DFT results

Crystal  Symmetry  Case  Method  Result  observed
Tb₄C₂N  R3̄m  -  r2SCAN  density 8.19 g/cm³; energy above competing phases 11 meV/atom; states at Fermi level 0.22 per eV per atom  -
tetragonal rutile stannic oxide  -  non-spin-polarized  r2SCAN  volume 12.1 Å³ per atom  SnO2 (P42/mnm): volume = 11.92 Å³/atom (diffraction)
La₂O₂Te (lanthanum oxytelluride)  I4/mmm  temperature: 300  HSE06  lattice thermal conductivity in its best direction at 300 K by the Boltzmann equation in HSE06 8.98 W/(m K); mean lattice thermal conductivity with one isotope of each element at 300 K by the Boltzmann equation in HSE06 7.43 W/(m K); share of the heat-carrying phonons' scattering that is by four-phonon collisions at 300 K by the Boltzmann equation in HSE06 12.4 %; free path beyond which half of the heat is carried at 300 K by the Boltzmann equation in HSE06 22.3 nm; lattice thermal conductivity along a at 300 K by the Boltzmann equation in HSE06 8.98 W/(m K); lattice thermal conductivity along b at 300 K by the Boltzmann equation in HSE06 8.98 W/(m K)  -
LaBiO4  C2/c  -  AMSET without the carriers' screening of phonons (r2SCAN's bands fitted to HSE06's, with spin-orbit coupling)  share of polar phonons in the pure crystal's scattering of electrons at 900 K 99 %; ratio of the best axis's peak power factor with electrons at 900 K by AMSET to the worst axis's at that doping 1.8; peak power factor with electrons at 900 K by AMSET along the best axis 3.1 μW/(cm K²); conductivity with 10¹⁹ electrons per cm³ at 900 K by AMSET 11 S/cm; mobility with 10¹⁹ electrons per cm³ at 900 K by AMSET 7 cm²/(V s)  -
W₇Ti  P4/mmm  (102) slab  r2SCAN  surface energy 3.67 J/m²  -
Ho₂SbO₂  I4/mmm  -  r2SCAN  bulk modulus 84 GPa  -
Sn₂Te₃  R3̄m  -  the Boltzmann equation for a metal (r2SCAN, scaled by Ziman's formula, with PBEsol's spin-orbit correction)  phonon-limited resistivity at 77 K by Ziman's formula in r2SCAN, with any correction for spin-orbit coupling 19.26 μΩ cm  -
CdAg₂SiO₄  I4̄  -  HSE06  magnetic moment 0.00 μB per atom  -
Pd₅La  P6/mmm  (112̄0) slab  r2SCAN  work function 4.24 eV  -
Cs2Ag3In  Pmma  -  r2SCAN  magnetic moment 0.00 μB per atom  -
CdAg₂SiS₄  I4̄  temperature: 300  Boltzmann equation in PET-MAD, on a structure that the potential relaxed and DFT didn't  mean lattice thermal conductivity at 300 K by the Boltzmann equation in a learned potential 0.50 W/(m K); lattice thermal conductivity in its best direction at 300 K by the Boltzmann equation in a learned potential 0.52 W/(m K); lattice thermal conductivity in its worst direction at 300 K by the Boltzmann equation in a learned potential 0.46 W/(m K); ratio of the best direction's lattice thermal conductivity to the worst's at 300 K by the Boltzmann equation in a learned potential 1.12; mean lattice thermal conductivity with one isotope of each element at 300 K by the Boltzmann equation in a learned potential 0.51 W/(m K); mean width of the phonons, as a share of their frequency, at 300 K by the Boltzmann equation in a learned potential 6.65 %  -
Co₂Cr  Cmcm  -  r2SCAN  magnetic moment 0.00 μB per atom  -
VCo  Pm-3m  -  r2SCAN  magnetic moment 0.98 μB per atom  -
PdLi₈O₆  R3̄  -  r2SCAN  density 3.43 g/cm³; energy above competing phases 4 meV/atom; cohesive energy 4.00 eV/atom  -
InCdSbTe  R3m  -  r2SCAN+rVV10  formation energy -0.34 eV per atom  -
Fe₂Ta  P6₃/mmc  -  r2SCAN  formation energy -0.08 eV per atom  formation enthalpy = -13.8 kcal/mol (298 K)